| Crystal | Symmetry | System | observed | Method | Remark | Result |
|---|---|---|---|---|---|---|
| (110) rutile TiO2 surface | - | film thickness 6.4 Å | ionisation energy = 8.2 eV ((110) face) | DFT (PBEsol) | - | ionization energy 7.50 eV |
| ordered Al0.1In0.1Ga0.8Sb | Pm | - | - | r2SCAN meta-GGA | doubtful: it includes the strain energy of another functional's geometry | energy of mixing from InGa4Sb5 and AlGa4Sb5 in the R3m structure -1.226 meV/atom |
| (11-20) CoAuIn2Al2 surface | R-3m | film thickness 6.3 Å | - | DFT (PBE) | - | calculated band gap 0.00 eV |
| (11-20) NiFe surface | R-3m | film thickness 3.8 Å | - | DFT (PBE) | - | surface energy 2.16 J/m² |
| (010) Nb2SC surface | Imm2 | film thickness 4.8 Å | - | DFT (PBE) | - | surface energy 2.27 J/m² |
| Ge6Si | C2/m | Al substituting for Ge (site 3 of 6), 1 in 36 | - | DFT (PBEsol) | doubtful: it includes the strain energy of another functional's geometry | substitution energy 0.29 eV |
| GaAl2N3 | P-3m1 | neutral nitrogen vacancy defect (next to 3 Al and 3 Ga), 24-site supercell | - | DFT-LDA | doubtful | net spin moment of the cell 0.132 μB; largest spin moment on one atom 0.011 μB |
| (001) alpha-cristobalite GeO2 surface | P41212 | film thickness 9.1 Å | - | DFT (PBE) | - | mean distance to the nearest neighbour 1.735 Å; distance between the film's outermost nuclei 8.685 Å; shortest distance between two atoms 1.639 Å |
| (100) alpha-LiSiNO surface | - | film thickness 7.9 Å | - | DFT (PBE) | - | electron affinity 2.48 eV |
| (100) LaCuOS surface | P4/nmm | film thickness 8.0 Å | - | DFT (PBE) | - | ionization energy 3.97 eV |
| ordered Sn0.25Ge0.75 | P3m1 | - | - | r2SCAN meta-GGA | - | density of states within about 0.4 eV of the Fermi level 0.071 states/eV per atom |
| (10-10) Zr3C2N surface | P6322 | film thickness 4.9 Å | - | r2SCAN+SOC | - | calculated band gap 0.00 eV |
| (11-20) LiCuClBr surface | P3m1 | film thickness 5.8 Å | - | WC | doubtful: it includes the strain energy of another functional's geometry | surface energy 0.13 J/m² |
| SrPbHfTiO6 | Pmmm | - | - | BLYP | - | hole mass (harmonic mean over directions) 0.503 m_e |
| Ge2PBr | - | Te substituting for Br in a sheet, 25% Te | - | DFT-LDA | - | work function 5.47 eV |
| Cs2ReCl6 | Fm-3m | S substituting for Cl, 1 in 24 | - | DFT (PBEsol) | - | net spin moment of the cell 11 μB; largest spin moment on one atom 2.284 μB |
| La2C2IBr | Cm | sheet, 2 layers | - | PBE+D3(BJ) | - | mean distance to the nearest neighbour 2.321 Å; height between the outermost atoms 17.53 Å; mean spacing of the layers 10.37 Å |
| InGaS2 | P-6m2 | Mg substituting for In, 1 in 8 | - | PBE+D3(BJ) | doubtful: the moment doesn't fit the electron count, so bands are partly filled on this k-mesh | net spin moment of the cell 0.557 μB; largest spin moment on one atom 0.046 μB |
| In3Al2GaP2As4 | C2 | - | - | DFT (PBE) | - | electron effective mass 0.05 electron masses |
| W2Mo | P-3m1 | neutral Mo-on-W antisite, 27-atom cell, Mo-rich | - | DFT-LDA | doubtful: it includes the strain energy of another functional's geometry | formation energy 0.01 eV |
| defect chalcopyrite CdGa2Se4 | - | - | electronic permittivity = 6.2 (along c) | DFT (PBE) | - | mean electronic relative permittivity 7.441; long-wavelength refractive index (mean over directions) 2.728 |
| ordered GeS0.25Se0.5Te0.25 | Pm | - | - | rev-vdW-DF2 | - | formation energy -0.22 eV per atom |
| HfSSe | C2/m | - | - | DFT-LDA | - | hole mass (harmonic mean over directions) 0.309 m_e |
| (110) CsCl-type TlI surface | - | film thickness 11.9 Å | TlI (Cmcm): ionisation energy = 5.6 eV (p-type) | r2SCAN meta-GGA | - | ionization energy 5.75 eV |